DFT results

BaHo2CuO5 [Pnma] by r2SCANh (remark: 4f levels left out) -> calculated least direct gap 3.00 eV
cristobalite-type boron orthophosphate [I-4] by r2SCAN0 -> energy of formation -2.56 eV/atom
alpha-titanium sesquioxide by SCAN -> net moment 0.00 μB/atom
platinum diarsenide [Pa-3] by MS2 -> bulk modulus 157 GPa; vs expt.: bulk modulus = 224 GPa (cubic pyrite, powder, synchrotron X-ray diffraction in diamond anvil cell)
CsAg5Te3 [P42/mnm] by PBEsol -> lattice constant a 14.481 Å, lattice constant c 4.499 Å; vs expt.: a = 14.672, c = 4.601 Å (diffraction)
cerium tritelluride [Cmcm] by LAK -> energy of formation -1.08 eV/atom
potassium triniobate [Cmcm] by r2SCAN -> energy of formation -2.85 eV/atom
chalcopyrite lithium indium ditelluride by PBEsol -> calculated band gap 1.47 eV; vs expt.: band gap = 1.46 eV (chalcopyrite)
orthorhombic neodymium ferrite by r2SCAN+U -> lattice constant a 5.620 Å, lattice constant b 7.786 Å, lattice constant c 5.458 Å; vs expt.: a = 5.578, b = 7.764, c = 5.455 Å (295 K, powder XRD, on the paper's own axes)
GdAgGe [P-62m] by revPBE+D3 (remark: in its own antiferromagnetic order) -> net moment 0.00 μB/atom
Ni3V2O8 [Cmce] by optB86b-vdW -> bulk modulus 139 GPa; vs expt.: bulk modulus = 143 GPa (powder, high-pressure X-ray diffraction to 7.6 GPa)
YAu3 [Pmmn] by PBE -> lattice constant a 5.053 Å, lattice constant b 6.215 Å, lattice constant c 5.151 Å
α-molybdic oxide [Pnma] by optB86b-vdW -> energy of formation -2.03 eV/atom; vs expt.: formation enthalpy = -755 kJ/mol (298 K)
NiPS3 [C2/m], on the r2SCAN+rVV10 structure by HSE06 -> calculated least direct gap 3.01 eV; vs expt.: band gap = 1.8 eV (monoclinic layered, single crystal, spectroscopic ellipsometry)
Co3Sn2S2 [R-3m] by PBE+U -> spin moment of Co 1.23 μB; vs expt.: ordered moment = 0.269 μB (rhombohedral shandite-type kagome, for Co, 2 K, neutron powder diffraction)
C15 Laves phase CeIr2 by r2SCAN+D4 -> volume 18.0 Å³/atom
half-Heusler TiNiSn [F-43m] by PBEsol -> bulk modulus 139 GPa; vs expt.: bulk modulus = 124.9 GPa
Fe3Al2Si3O12 [Ia-3d] by r2SCAN+U -> bulk modulus 180 GPa; vs expt.: bulk modulus = 180 GPa (almandine garnet, adiabatic)
Ba2ZnWO6 [Fm-3m] by r2SCAN -> electronic permittivity 4.53
zinc-blende magnesium sulphide by r2SCAN-L -> volume 22.2 Å³/atom; vs expt.: MgS (Fm-3m): volume = 17.61 Å³/atom (diffraction)
B1 sodium fluoride by r2SCANh -> elastic constant C33 121 GPa, elastic constant C44 29.4 GPa, elastic constant C66 29.4 GPa; vs expt.: C44 = 28 GPa (single crystal, 298 K, adiabatic)
AlB2-type MgB2 [P6/mmm] by r2SCAN -> transverse speed of sound 6.94 km/s, Debye temperature 1046 K; vs expt.: Debye temperature = 1050 K (fitted between 20 and 50 K, from the heat capacity's T³ term, on a powder)
hcp osmium by revPBE -> elastic constant C33 805 GPa, elastic constant C44 251 GPa, elastic constant C66 251 GPa; vs expt.: C33 = 819.9 GPa (single crystal, 300 K), C44 = 259.2 GPa (single crystal, 300 K), C66 = 268 GPa (single crystal)
delafossite copper(I) ferrite [R-3m] by PBE (remark: without LO-TO splitting) -> top optical phonon 619 cm-1; vs expt.: highest zone-centre phonon = 692 cm⁻¹ (delafossite 3R rhombohedral, single crystal, 300 K, polarized micro-Raman)
Fe2Ge3 [P-4c2] by r2SCAN0 -> volume 15.2 Å³/atom
chalcopyrite zinc tin diarsenide [I-42d] by LDA -> volume 24.3 Å³/atom; vs expt.: volume = 25.04 Å³/atom (diffraction)
Na3MoO4Cl [P4/nmm], structure relaxed at the r²SCAN level by r2SCANh -> calculated least direct gap 5.68 eV
NaCl-type yttrium monosulphide by HSE06+D3 -> lattice constant a 5.425 Å; vs expt.: a = 5.5 Å (NaCl structure)
orthorhombic palladium diselenide [Pbca] by PBE0 -> calculated least direct gap 2.66 eV
YInO3 [P63cm] by r2SCAN+D4 -> energy of formation -2.91 eV/atom
Cs3Nb2AsSe11 [Cc] by HSE06 -> calculated band gap 2.01 eV
Cs2CuNbSe4 [Fddd] by MS2 -> volume 34.2 Å³/atom; vs expt.: volume = 33.39 Å³/atom (293 K, diffraction)